When CdTe [P42/mnm] is calculated with BLYP, the calculated band gap is 0.70 eV. In experiments on CdTe (phase not stated), the band gap is 1.44 eV (300 K, direct; zincblende and wurtzite not distinguished).
When BiHgAs (11-20) [P3m1, trigonal] (8.2 Å thick film) is calculated with DFT-HSE06, the calculated band gap is 1.12 eV.
We ran DFT-HSE06 on the (110) surface of Mn4CoAl5 [P4/mmm] (7.8 Å film) and found that its calculated band gap is 0.00 eV.
We ran HSE12+SOC on InAl3P2As2 [R3m] and found that its calculated band gap is 2.16 eV.
When a (010)-oriented film of Zn3CdMgTe5 (thickness ≈ 9 Å, indices referred to the ordered cell, Se substituted for the outermost Te) is calculated with DFT-r2SCAN, the calculated band gap is 2.11 eV.
We ran DFT-PBEsol on the (100) surface of In2BSb3 [I-4m2] (4.2 Å film) (remark: doubtful: the gap is so narrow that the bands may be crossed or inverted) and found that its calculated band gap is 0.03 eV.
When the (100) surface of ZrTa2N [P4/nmm] (4.9 Å film) is calculated with DFT-HSE06, the calculated band gap is 0.00 eV.
When AgV4S8 (001) [I-4m2, tetragonal] (14.4 Å thick film) is calculated with r2SCAN+D3(BJ), the calculated band gap is 0.00 eV.
We ran HSE06+D3(BJ) on Sn2NbSe3S3 [Cm, monoclinic] and found that its calculated band gap is 0.00 eV.
When ordered NbSe0.75S1.25 [Cm, monoclinic] is calculated with HSE06+D3(BJ), the calculated band gap is 0.00 eV.
We ran rev-vdW-DF2 on an ultrathin sheet of Nb2CSe2 [R-3m, rhombohedral] (2 ML) and found that its calculated band gap is 0.00 eV.
When PdAsO4 (110) [I41md, tetragonal] (9.2 Å thick film) is calculated with DFT-HSE06 (remark: doubtful), the calculated band gap is 0.27 eV.
When the (100) surface of LuBiO3 [Pnma] (12.2 Å film) is calculated with GAM, the calculated band gap is 2.30 eV.
When HgRbBr3 [C2/m, monoclinic] is calculated with MS0, the calculated band gap is 2.73 eV.
When a (10-11) film of Sr4In2Ga (about 14 Å thick (on the ordered crystal's own axes)) is calculated with DFT-HSE06, the calculated band gap is 0.00 eV.
We ran DFT-HSE06 on a (010)-oriented film of In5AgLa6 (~8 Å slab cut parallel to {110} of the cubic parent structure, with Sn occupying the outermost In sites) and found that its calculated band gap is 0.00 eV.
When the (100) surface of SrScPd2Al [I-4m2] (4.3 Å film) is calculated with DFT-HSE06, the calculated band gap is 0.00 eV.
We ran DFT-HSE06 on the (100) surface of Hf3NbCN2 [I4mm] (11.2 Å film) and found that its calculated band gap is 0.00 eV.
We ran PBEsol+SOC on Ni4Co (001) [I4/m, tetragonal] (3.5 Å thick film) and found that its calculated band gap is 0.00 eV.
When orthorhombic tungsten diphosphide (100) (6.3 Å thick film) is calculated with DFT-PBEsol, the calculated band gap is 0.00 eV. As measured, bulk WP2 (Cmc21) has a band gap of 0 eV (a metal, no gap).
We ran mBEEF on InAu5Pd6 (001) [Immm, orthorhombic] (18.7 Å thick film) and found that its calculated band gap is 0.00 eV.
We ran DFT-PBEsol on the (010) surface of TlHClBr [Cm] (7.5 Å film) and found that its calculated band gap is 3.35 eV.
We ran HSE12s on Ga2MgSeSTe2 [P1, triclinic] and found that its calculated band gap is 2.55 eV.
We ran DFT-HSE06 on a (110) film of La2Ti2O7 (about 12 Å thick (on the ordered crystal's own axes), with S for the outermost O) and found that its calculated band gap is 4.35 eV.